First-principles data

Formula & Symmetry & Case & experimental value & Method & Remark & Result \\
\hline
Pt5Ni3 & P4/mmm & substitutional Zn on the Ni site (ZnNi) (site 1 of 2), 16.7% Zn substitution & - & DFT-PBEsol & - & lattice constant a 2.717 Å; lattice constant c 14.66 Å; mean distance from the doped site to its 12 nearest neighbours 2.656 Å; change in volume per atom 0.917 % \\
α-Sr2VO4 & I4/mmm & - & a = 3.835, c = 12.565 Å (tetragonal K2NiF4-type, ceramic, powder diffraction) & DFT-r2SCAN & - & lattice constant a 3.794 Å; lattice constant c 12.70 Å; density 5.270 g/cm³; mean distance to the nearest neighbour 2.096 Å; shortest distance between two atoms 1.897 Å \\
CuCd2GaTe4 & I-42m & substitutional Al on the Cd site (AlCd), substituted fraction x = 1/8 & - & DFT-r2SCAN & - & lattice constant a 6.279 Å; lattice constant c 12.62 Å; mean distance from the doped site to its 4 nearest neighbours 2.667 Å; change in volume per atom -0.126 % \\
Sc2C & P-3m1 & Cd substituting for Sc, 1 in 18 & - & DFT-r2SCAN & - & lattice constant a 3.323 Å; lattice constant c 5.614 Å; mean distance from the doped site to its 3 nearest neighbours 2.499 Å; change in volume per atom -0.798 % \\
HgGa2Po4 & I-4 & Pb substituting for Ga (site 1 of 2), 1 in 10 & - & DFT-r2SCAN & - & lattice constant a 6.417 Å; lattice constant c 12.35 Å; mean distance from the doped site to its 4 nearest neighbours 3.075 Å; change in volume per atom 2.123 % \\
Mg3Au & P31m & - & - & DFT-PBEsol & - & lattice constant a 8.048 Å; lattice constant c 8.456 Å \\
SnPtO4 & Cmmm & - & - & DFT-r2SCAN & - & lattice constant a 6.540 Å; lattice constant b 6.599 Å; lattice constant c 3.198 Å; density 9.091 g/cm³; mean distance to the nearest neighbour 2.010 Å; shortest distance between two atoms 1.993 Å \\
HgZn5Te6 & R3 & substitutional As on the Te site (AsTe) (site 2 of 4), substituted fraction x = 1/12 & - & DFT-PBEsol & - & lattice constant a 7.409 Å; lattice constant c 21.35 Å; mean distance from the doped site to its 4 nearest neighbours 2.406 Å; change in volume per atom -2.399 % \\
HgSn3SbP & P21/m & - & - & DFT-PBEsol & - & lattice constant a 7.201 Å; lattice constant b 3.943 Å; lattice constant c 11.41 Å; density 7.454 g/cm³; mean distance to the nearest neighbour 2.803 Å; β of the conventional cell 102.6 ° \\
Mg4Pd2GaAl & P-6m2 & - & - & DFT-r2SCAN & - & lattice constant a 4.383 Å; lattice constant c 8.643 Å; density 4.697 g/cm³; mean distance to the nearest neighbour 2.703 Å; shortest distance between two atoms 2.531 Å \\
Sr2MnPt3Si4 & C222 & substitutional Co on the Pt site (CoPt) (4-fold site), substituted fraction x = 1/9 & - & DFT-r2SCAN & doubtful & lattice constant a 6.012 Å; lattice constant b 6.010 Å; lattice constant c 10.14 Å; mean distance from the doped site to its 4 nearest neighbours 2.429 Å; change in volume per atom -0.629 % \\
InAl3P2Sb2 & Cmm2 & Ge substituting for Sb, 1 in 8 & - & DFT-r2SCAN & - & lattice constant a 8.161 Å; lattice constant b 8.378 Å; lattice constant c 5.979 Å; mean distance from the doped site to its 4 nearest neighbours 2.493 Å; change in volume per atom -1.437 % \\
AcFePb2O6 & R3 & Ga substituting for Pb (site 2 of 2), 1 in 6 & - & DFT-r2SCAN & - & lattice constant a 5.729 Å; lattice constant c 15.18 Å; mean distance from the doped site to its 6 nearest neighbours 2.052 Å; change in volume per atom -5.230 % \\
Hg5SeTe4 & I-4 & Au substituting for Hg (next to 4 Te), 1 in 15 & - & DFT-r2SCAN & - & lattice constant a 10.27 Å; lattice constant c 6.408 Å; mean distance from the doped site to its 4 nearest neighbours 2.711 Å; change in volume per atom -1.226 % \\
SiO2 & P6322 & substitutional Mg on the Si site (MgSi), 25% Mg substitution & - & DFT-r2SCAN & - & lattice constant a 5.191 Å; lattice constant c 9.359 Å; mean distance from the doped site to its 4 nearest neighbours 1.918 Å; change in volume per atom 16.08 % \\
CoNi5 & P-6m2 & - & - & DFT-PBEsol & - & lattice constant a 2.449 Å; lattice constant c 12.02 Å; density 9.373 g/cm³; mean distance to the nearest neighbour 2.441 Å; shortest distance between two atoms 2.432 Å \\
U2N2Te & P-3m1 & - & - & DFT-PBEsol & - & lattice constant a 3.831 Å; lattice constant c 7.201 Å \\
pyrite-type IrO2 & - & substitutional Br on the O site (BrO), substituted fraction x = 1/16 & - & DFT-r2SCAN & - & lattice constant a 4.981 Å; mean distance from the doped site to its 3 nearest neighbours 2.232 Å; change in volume per atom 6.163 % \\
SnTiS2Se2 & P-1 & - & - & r2SCAN+D3(BJ) & - & lattice constant a 3.591 Å; lattice constant b 6.362 Å; lattice constant c 6.996 Å; density 4.746 g/cm³; mean distance to the nearest neighbour 2.513 Å; mean distance from Ti to its 6 nearest neighbours 2.533 Å \\
CaY3Pt8 & P3m1 & - & - & DFT-r2SCAN & - & lattice constant a 5.422 Å; lattice constant c 8.825 Å \\
Sc3SiN & P4/mbm & - & - & DFT-r2SCAN & - & lattice constant a 6.085 Å; lattice constant c 4.399 Å; density 3.608 g/cm³; mean distance to the nearest neighbour 2.316 Å; shortest distance between two atoms 2.184 Å \\
In3Ga4P3As4 & Cm & substitutional Se on the P site (SeP) (site 2 of 3), substituted fraction x = 1/9 & - & DFT-r2SCAN & - & lattice constant a 7.107 Å; lattice constant b 4.112 Å; lattice constant c 23.51 Å; mean distance from the doped site to its 4 nearest neighbours 2.661 Å; change in volume per atom 1.596 % \\
LaNiO3 & R-3c & - & a = 5.462, c = 13.178 Å (trigonal (rhombohedral) perovskite, 300 K, hexagonal setting, powder XRD) & DFT-PBEsol & - & lattice constant a 5.408 Å; lattice constant c 12.94 Å \\
Ag2Cu2O3 & Fddd & - & - & DFT-PBEsol & - & lattice constant a 8.308 Å; lattice constant b 8.310 Å; lattice constant c 10.55 Å \\